Computed values

## cubic lutetium oxide, no spin
r2SCAN results
volume: 13.9 Å³ per atom
measured: Lu2O3 (Ia-3): volume 14.04 Å³/atom (diffraction)

## AlBS<sub>3</sub> (space group No. 173)
r2SCAN results
volume: 24.8 Å³ per atom